At the HISS level, Ruddlesden-Popper Ba2SnO4 in I4/mmm shows a calculated bandgap energy E$_{g}$ from HISS of 5.30 eV and a calculated HISS minimum direct gap minus fundamental gap of 0.36 eV.
At the r²SCAN level, the (041) face of TiV$_{2}$C in Cmcm shows a work function φ of 3.8 eV.
According to DD-RSH-CAM with spin-orbit coupling, InGaTe$_{3}$ in Cc has a calculated DD-RSH-CAM direct–fundamental gap difference E$_{g}$,dir − E$_{g}$ of 0.07 eV.
At the r²SCAN level, Sr$_{8}$Nb$_{8}$O$_{24}$N in Pmmm (ISPIN = 1) shows a density of 5.82 g/cm³, a crystal binding energy relative to isolated atoms of 6.42 eV atom⁻¹ and a DOS at the Fermi level of 0.196 per eV per atom.
According to r²SCAN, the (10$\bar{1}$2) face of La$_{2}$AgIn$_{3}$ in P3m1 has a surface formation energy of 0.9 J/m^2.
Measurements on YS (Fm-3m) find a volume of 20.65 Å³/atom (diffraction). According to r²SCAN+rVV10, at 300 K with vibrations, rock-salt YS in Fm$\bar{3}$m has an equilibrium volume at 300 K (r2SCAN + phonons) of 21.14 Å^3/atom.
At the the study of adsorption in HSE06 (starting from r²SCAN+rVV10's structures) level, the (001) face of Cu(SCN)$_{2}$ in P$\bar{1}$ shows an adsorption energy E$_{ads}$ of CO calculated with the HSE06 hybrid functional of -0.01 eV.
At the r²SCAN level, ScMoGe in I4/mmm shows a density of 6.70 g/cm³, a formation energy with respect to competing phases of 37 meV per atom, a crystal binding energy relative to isolated atoms of 5.09 eV atom⁻¹ and a DOS at the Fermi level of 0.64 per eV per atom.
At the r²SCAN level, the (312) face of Zr$_{4}$RuPd in I422 shows a surface formation energy of 1.8 J/m^2.
According to GGA-PBEsol, VFe$_{2}$B$_{4}$ in Immm has a maximum local magnetic moment of 1.08 Bohr magnetons, a magnetic polarization J of 0.48 T, an unsigned degree of spin polarisation at E$_{F}$ of 56 % and an energy of the lowest non-ferromagnetic order relative to the ferromagnetic state of 5 meV per magnetic atom.
According to HSE, Mg$_{3}$In$_{2}$Se$_{6}$ in R$\bar{3}$m has a calculated E$_{g}$ (direct) of 1.57 eV.
At the r²SCAN level, M-LiTa$_{3}$O$_{8}$ shows a shear modulus of 69 GPa and a Young's modulus of 174 GPa.
At the r²SCAN level, the (112) surface of BaSrLaBiO6 in P-1 shows a surface formation energy of 1.0 J/m^2.
At the r²SCAN level, TaCu2 in P63/mmc shows a maximum local magnetic moment of 0.60 Bohr magnetons, a magnetic polarization J of 0.31 T, an unsigned degree of spin polarisation at E$_{F}$ of 15 % and an energy of the lowest non-ferromagnetic order relative to the ferromagnetic state of 27 meV per magnetic atom.
According to r²SCAN, quadruple perovskite TmCu3Mn4O12 in Im-3, no. 204 has a ΔH$_{f}$ of -1.9 eV atom⁻¹.
According to band alignment in G0W0 (on r²SCAN's bands), the (10$\bar{1}$0) face of SrGaAsO in P6$_{3}$mc has a G0W0 ionization potential of the most stable surface of 4.79 eV and a G0W0 electron affinity of 2.25 eV.